Calculated properties

r2SCAN gives monoclinic NaBaFe2O6 (No. 12) a highest magnetic moment on any atom of 2.05 μ_B, a saturation magnetization of 0.00 T and a FM stabilisation energy against the most favourable competing order of -38 meV per magnetic atom.
PBE predicts that Mn4Fe2As3 (Amm2) has a highest magnetic moment on any atom of 3.02 μ_B, a saturation magnetization of 1.32 T, an abs((N_↑ − N_↓)/(N_↑ + N_↓)) at E_F of 33 % and a FM stabilisation energy against the most favourable competing order of 17 meV per magnetic atom.
r2SCAN+U gives tetragonal Ra2HfWO6 (No. 139) a highest magnetic moment on any atom of 0.92 μ_B, a saturation magnetization of 0.00 T and a FM stabilisation energy against the most favourable competing order of -56 meV per magnetic atom.
r2SCAN predicts that monoclinic K5Sc3Mo2S10 (No. 12) has a highest magnetic moment on any atom of 1.83 μ_B, a saturation magnetization of 0.00 T and a FM stabilisation energy against the most favourable competing order of -172 meV per magnetic atom.
r2SCAN gives cubic Sr2MnSbO6 (No. 225) a highest magnetic moment on any atom of 3.34 μ_B, a saturation magnetization of 0.38 T, an abs((N_↑ − N_↓)/(N_↑ + N_↓)) at E_F of 100 % and a FM stabilisation energy against the most favourable competing order of 28 meV per magnetic atom.
r2SCAN+U gives trigonal TlCoIO6 (No. 149) (remark: the magnetic order is undecided) a highest magnetic moment on any atom of 2.60 μ_B, a saturation magnetization of 0.00 T, an abs((N_↑ − N_↓)/(N_↑ + N_↓)) at E_F of 0.0 % and a FM stabilisation energy against the most favourable competing order of -2 meV per magnetic atom.
r2SCAN+U+rVV10 gives rhombohedral CoNbCl6 (No. 146) a highest magnetic moment on any atom of 2.64 μ_B, a saturation magnetization of 0.12 T and a FM stabilisation energy against the most favourable competing order of 2 meV per magnetic atom.
r2SCAN+U gives monoclinic ZnMnO(PO4) (No. 15) a highest magnetic moment on any atom of 3.30 μ_B, a saturation magnetization of 0.00 T and a FM stabilisation energy against the most favourable competing order of -2 meV per magnetic atom.
r2SCAN predicts that orthorhombic MnCo2B2 (No. 65) (remark: the magnetic order is undecided) has a highest magnetic moment on any atom of 3.75 μ_B, a saturation magnetization of 1.53 T, an abs((N_↑ − N_↓)/(N_↑ + N_↓)) at E_F of 11 % and a FM stabilisation energy against the most favourable competing order of 3 meV per magnetic atom.
rev-vdW-DF2 predicts that Cs2TaCl6 (Fm-3m) has a highest magnetic moment on any atom of 0.54 μ_B, a saturation magnetization of 0.04 T, an abs((N_↑ − N_↓)/(N_↑ + N_↓)) at E_F of 100 % and a FM stabilisation energy against the most favourable competing order of 22 meV per magnetic atom.
r2SCAN predicts that tetragonal Ba3FeRhO7 (No. 107) (remark: the magnetic order is undecided) has a highest magnetic moment on any atom of 3.07 μ_B, a saturation magnetization of 0.34 T, an abs((N_↑ − N_↓)/(N_↑ + N_↓)) at E_F of 56 % and a FM stabilisation energy against the most favourable competing order of 1 meV per magnetic atom.
r2SCAN gives Mn2FeSn3 (Cmmm) a highest magnetic moment on any atom of 3.32 μ_B, a saturation magnetization of 0.00 T, an abs((N_↑ − N_↓)/(N_↑ + N_↓)) at E_F of 0.0 % and a FM stabilisation energy against the most favourable competing order of -7.6 meV per magnetic atom.
r2SCAN+U gives Mn2GeO4 (Cmcm) a highest magnetic moment on any atom of 4.23 μ_B, a saturation magnetization of 0.00 T and a FM stabilisation energy against the most favourable competing order of -26 meV per magnetic atom.
r2SCAN+U gives cubic Sr2CrZrO6 (No. 225) a highest magnetic moment on any atom of 1.64 μ_B, a saturation magnetization of 0.00 T and a FM stabilisation energy against the most favourable competing order of -21 meV per magnetic atom.
r2SCAN predicts that monoclinic Mn4PN5 (No. 5) has a highest magnetic moment on any atom of 3.41 μ_B, a saturation magnetization of 0.00 T, an abs((N_↑ − N_↓)/(N_↑ + N_↓)) at E_F of 0.0 % and a FM stabilisation energy against the most favourable competing order of -347.3 meV per magnetic atom.
r2SCAN predicts that Ac2NiCoO6 (Fm-3m) has a highest magnetic moment on any atom of 1.43 μ_B, a saturation magnetization of 0.30 T and a FM stabilisation energy against the most favourable competing order of 38.7 meV per magnetic atom.
r2SCAN+rVV10 predicts that monoclinic Rb9Te10 (No. 10) (remark: the magnetic order is undecided) has a highest magnetic moment on any atom of 0.07 μ_B, a saturation magnetization of 0.01 T, an abs((N_↑ − N_↓)/(N_↑ + N_↓)) at E_F of 34 % and a FM stabilisation energy against the most favourable competing order of 1 meV per magnetic atom.
r2SCAN+U predicts that monoclinic Cr2VO6 (No. 8) has a highest magnetic moment on any atom of 2.14 μ_B, a saturation magnetization of 0.67 T and an abs((N_↑ − N_↓)/(N_↑ + N_↓)) at E_F of 100 %.
r2SCAN gives SrNb3O6 (Immm) a highest magnetic moment on any atom of 0.14 μ_B, a saturation magnetization of 0.06 T, an abs((N_↑ − N_↓)/(N_↑ + N_↓)) at E_F of 16 % and a FM stabilisation energy against the most favourable competing order of 10.7 meV per magnetic atom.
In the lab, LaFeNi4 (alloy, P6/mmm) shows an ordered moment of 2.11 μB (for Fe, 20 K, neutron powder diffraction). r2SCAN gives hexagonal LaFeNi4 (No. 191) a highest magnetic moment on any atom of 2.99 μ_B, a saturation magnetization of 0.57 T, an abs((N_↑ − N_↓)/(N_↑ + N_↓)) at E_F of 48 % and a FM stabilisation energy against the most favourable competing order of 43 meV per magnetic atom.
r2SCAN gives orthorhombic Gd6CoSi3 (No. 71) a highest magnetic moment on any atom of 7.44 μ_B, a saturation magnetization of 2.23 T and an abs((N_↑ − N_↓)/(N_↑ + N_↓)) at E_F of 31 %.
r2SCAN predicts that orthorhombic GdPt2Be (No. 62) (remark: the magnetic order is undecided) has a highest magnetic moment on any atom of 7.03 μ_B, a saturation magnetization of 1.28 T, an abs((N_↑ − N_↓)/(N_↑ + N_↓)) at E_F of 22 % and a FM stabilisation energy against the most favourable competing order of 0.0 meV per magnetic atom.
r2SCAN+U+rVV10 gives trigonal NbVCl6 (No. 162) (remark: the magnetic order is undecided) a highest magnetic moment on any atom of 2.30 μ_B, a saturation magnetization of 0.12 T and a FM stabilisation energy against the most favourable competing order of 0.0 meV per magnetic atom.
r2SCAN gives CrVO2 (R-3m) a highest magnetic moment on any atom of 2.87 μ_B, a saturation magnetization of 0.00 T, an abs((N_↑ − N_↓)/(N_↑ + N_↓)) at E_F of 0.0 % and a FM stabilisation energy against the most favourable competing order of -227 meV per magnetic atom.